DFT results

With GGA-PBEsol, we obtain for CdZn2Sb2 in P-42m a density of 6.200 g/cm³, a mean distance to the nearest neighbour of 2.737 Å, a lattice constant a of 6.324 Å, a lattice constant c of 6.519 Å and a mean distance from the Sb site to its 6 nearest neighbours of 2.771 Å.

Calculations on a 2D sheet of SnBi2Te4 (cell parameters taken from GeBi2Te4) with LDA yield a theoretical smallest direct gap of 0.967 eV.

Calculations on VFe2Be in Fm-3m with GGA-PBEsol yield a density of 7.121 g/cm³, a mean distance to the nearest neighbour of 2.351 Å, a lattice constant a of 5.430 Å and a mean distance from the Be site to its 8 nearest neighbours of 2.351 Å.

With GGA-PBE, we obtain for ordered ZnMnSe0.5Te1.5 in P3m1 a volume of 23.2 Å³/atom.

Calculations on V2S5 in Cmmm (at 1.5 GPa) with GGA-PBE yield a volume of 21.5 Å³/atom.

With r²SCAN, we obtain for ordered MnS0.5Se0.5 in R-3m (AFM stacking of FM (10-10) layers) a net moment of 0.00 μB/atom.

With AM05, we obtain for Ti5SnAs6 in C2/m (remark: doubtful: it includes the strain energy of another functional's geometry) an energy of formation of -0.66 eV/atom.

Calculations on ZrSiO4 in P2 with GGA-PBEsol yield a volume of 16.8 Å³/atom. As measured, ZrSiO4 (I41/amd) has a volume of 10.90 Å³/atom (diffraction).

Calculations on NiAg in Cmmm with r²SCAN yield a net moment of 0.22 μB/atom.

With GGA-PBE, we obtain for Pd4GeSi in Pmmn (at 6 GPa) a density of states within about 0.4 eV of the Fermi level of 0.449 states/eV per atom.

Calculations on rock-salt RbBr in Fm-3m (at 4 GPa) with PBE+SOC yield a mean electron mass of 0.35 m_e.

Calculations on Nb2WTiO8 in Pm with MACE-MPA-0 (machine-learned potential) yield a volume of 12.0 Å³/atom.

Calculations on NaO in Immm with GGA-PBE yield a static permittivity of 5.3.

With GGA-PBEsol, we obtain for Pb2ZnN2 in I4/mmm a volume of 17.9 Å³/atom.

With MS2, we obtain for CoFe in Cmmm a net moment of 2.24 μB/atom. In the lab, CoFe (Pm-3m) shows a saturation moment per atom of 2.42 μB (ordered alloy).

With GGA-PBE, we obtain for R8 Si in R-3 a volume of 18.3 Å³/atom. Experiment gives Si (Fd-3m) a volume of 20.02 Å³/atom (300 K, diffraction).

Calculations on SnZnPF in P4/mmm with r²SCAN yield a density of states within about 0.2 eV of the Fermi level of 0.361 states/eV per atom, a shear modulus (Hill average) of 22.13 GPa, a Young's modulus (Hill average) of 58.31 GPa, an elastic constant C11 of 57.59 GPa, an elastic constant C12 of 33.15 GPa and an elastic constant C13 of 40.85 GPa.

With PBE+D3(BJ), we obtain for chalcopyrite CuAlTe2 a theoretical band gap of 1.24 eV. Measurements on it find a band gap of 2.06 eV (chalcopyrite, 300 K).

With GGA-PBEsol, we obtain for RuFeS4 in P2/m (+1% biaxial strain in the (010) plane) a volume of 14.2 Å³/atom.

With PBE+U, we obtain for InMnF4 in P-43m a largest spin moment on one atom of 4.556 μB.

With GGA-PBE, we obtain for wurtzite BeTe in P63mc (biaxially strained by +0.75% in the (0001) plane) a theoretical smallest direct gap of 2.654 eV. In the lab, unstrained BeTe (F-43m) shows a smallest direct gap of 4.2 eV.

Calculations on FeRu3Zn2Si2 in I4mm with MACE-MPA-0 (machine-learned potential) yield a lowest optical phonon at the zone centre (negative if imaginary) of 111.4 cm⁻¹.

Calculations on cubic CdSe in F-43m with GGA-PBEsol yield a lattice constant a of 6.090 Å, a density of 5.629 g/cm³, a mean distance to the nearest neighbour of 2.637 Å, a shortest distance from Se to its first shell of neighbours of 2.637 Å and a longest distance from Se to its first shell of neighbours of 2.637 Å. Experimentally, it has a = 6.05 Å (β (cubic)) and a density of 5.66 g/cm³ (zinc blende).

With r²SCAN, we obtain for Rb2MnF6 in Fm-3m (-1.6% biaxial strain in the (111) plane) a largest spin moment on one atom of 2.785 μB.